r2SCAN predicts that the N_{O} defect in thorianite (ThO₂) (1 in every 16 substituted) has a total spin moment per cell of 1 μ_B and a maximum local spin moment of 0.605 μ_B. PBEsol gives the (11-20) facet of ordered MgS₀.₂₅Se₀.₇₅ in P-6m2 (slab thickness = 8.9 Å) a VBM depth below vacuum of 5.5 eV. LAK gives ordered Ta₀.₅Nb₀.₅As₀.₇₅P₀.₂₅ in P1 (remark: doubtful: it includes the strain energy of another functional's geometry) a Nb₄As₃P–Ta₄As₃P mixing energy (C2 endmembers as reference) of -2.196 meV/atom. PBEsol gives the (10-10) surface of Hf3As2S3 in P-62m (12.3 Å film) a surface energy γ of 1.5 J m⁻². PBEsol predicts that rutile TiO₂ (with +1.2% equibiaxial strain applied parallel to (001)) has a lattice parameter a of 4.649 angstrom and a lattice parameter c of 2.921 angstrom. Measurements on unstrained TiO2 (rutile, P42/mnm) find a = 4.58 Å. PET-OMat-S (machine-learned potential) gives Bi₃Y₈SbS₆ in P-6m2 a volume per atom of 28 A^3/atom. PBEsol gives the neutral V_{Li} defect in chalcopyrite InLiTe₂ (supercell of 32 atoms) (remark: doubtful) a total spin moment per cell of 0.131 μ_B and a maximum local spin moment of 0.012 μ_B. r2SCAN predicts that InGaAl2 in Pm has an electronic density of states near the Fermi level (within about 0.4 eV) of 0.374 states/eV per atom. LDA predicts that HfTi3O8 in C2/m has a computed maximum bandgap in the neighbourhood of the Fermi energy of 1.914 eV and a computed occupied-unoccupied gap of 1.914 eV. PBEsol predicts that ordered Mg₀.₂₅Zn₀.₇₅S in P-43m has a ZnS–MgS mixing energy (F-43m endmembers as reference) of 11.63 meV/atom. PBEsol gives the (100) surface of IrO2 in P42/mnm (11.2 Å film) a surface energy γ of 2.3 J m⁻². r2SCAN gives the (010) surface of VCoSi in Pnma (7.0 Å film) an electronic density of states near the Fermi level (within about 0.2 eV) of 1.098 states/eV per atom. r2SCAN gives the (10-10) surface of wurtzite AlP in P63mc (16.7 Å film) an electron affinity χ of 3.7 eV. MACE-MPA-0 (machine-learned potential) predicts that the neutral Co_{B} defect in Co₃YB₂ in P6/mmm (supercell size: 36 atoms, reference: pure elements) has a defect formation energy of 2.3 eV. rigid-ion Morse (force field) gives the (100) surface of Li2MgZrO4 in I-4m2 (6.3 Å film) a surface energy γ of 1.4 J m⁻². r2SCAN predicts that a (110) thin film of Ga₂NbSc (around 8 Å in thickness) has a computed VBM–CBM gap of 0.0 eV. HSE06 gives the neutral V_{Se} defect (next to 2 Bi and 4 Sb) in a sheet of BiSb₃Se₃Te₃ (supercell of 20 atoms) a computed maximum bandgap in the neighbourhood of the Fermi energy of 0.526 eV and a computed occupied-unoccupied gap of 0.526 eV. HSE06@PBE gives the (11-20) facet of Ca₂NI in R-3m (slab thickness = 7.5 Å) a VBM depth below vacuum of 4.1 eV. r2SCAN predicts that the (110) surface of CoAl7 in P2/m (7.2 Å film) (remark: doubtful) has an electronic density of states near the Fermi level (within about 0.2 eV) of 0.534 states/eV per atom. r2SCAN gives the (010) facet of ordered Zr₀.₅Ti₀.₅Si in Pmc2₁ (slab thickness = 15.4 Å) a surface energy γ of 2.4 J m⁻². PBEsol gives NbTaCN in P3m1 a lattice parameter a of 3.232 angstrom and a lattice parameter c of 5.877 angstrom. PBEsol gives PdTeSe in P3m1 an electronic density of states near the Fermi level (within about 0.4 eV) of 0.424 states/eV per atom. PBE predicts that the (11-20) facet of PtNi in R-3m (slab thickness = 5.4 Å) has a surface energy γ of 2.0 J m⁻². PBEsol gives a (110) thin film of InAs (roughly 9 Å in thickness, outermost As sites occupied by Sb) a computed lowest direct band-gap energy E_dir of 0.614 eV. r²SCAN+D3(BJ) predicts that the Hf_{Zr} defect in ZrCl₃ in P6₃/mcm (1 in every 6 substituted) (remark: doubtful) has an electronic density of states near the Fermi level (within about 0.4 eV) of 0.219 states/eV per atom. PBEsol+U predicts that the (010) facet of CrF₂ in P2₁/c (slab thickness = 11.6 Å) has a net spin moment of 1.3 μB per atom. HSE06@PBE gives beta-Ge₃N₄ a computed maximum bandgap in the neighbourhood of the Fermi energy of 3.289 eV and a computed occupied-unoccupied gap of 3.289 eV. LDA gives the (11-20) facet of GaAlO₃ in R3c (slab thickness = 7.3 Å) a computed lowest direct band-gap energy E_dir of 2.358 eV. Experimentally, GaAlO3 (alloy, R-3c) has a band gap of 6.45 eV (film, XPS energy-loss onset). PBE gives the (010) facet of Nb₂O₅ in Pmmn (slab thickness = 6.4 Å) an electron affinity χ of 3.9 eV. As measured, Nb2O5 (phase not stated) has an electron affinity of 4.33 eV. PBE gives the (11-20) facet of ordered Cd₀.₅Zn₀.₅Se₀.₅Te₀.₅ in P3m1 (slab thickness = 6.5 Å) a surface energy γ of 0.1 J m⁻². LAK predicts that Se substituting for I in CdI2-type MgI2 in P-3m1 (1 in 18) has a computed maximum bandgap in the neighbourhood of the Fermi energy of 3.123 eV and a computed occupied-unoccupied gap of 1.131 eV. r2SCAN predicts that In5GaAl2P6Sb2 in Fmm2 has a crystallographic density Dx of 4.567 g/cm^3, a ⟨dNN⟩ of 2.485 angstrom, a lattice parameter a of 8.319 angstrom, a unit-cell parameter b of 8.359 angstrom, a lattice parameter c of 23.57 angstrom and an average distance from Ga to its 4 nearest neighbors of 2.505 angstrom.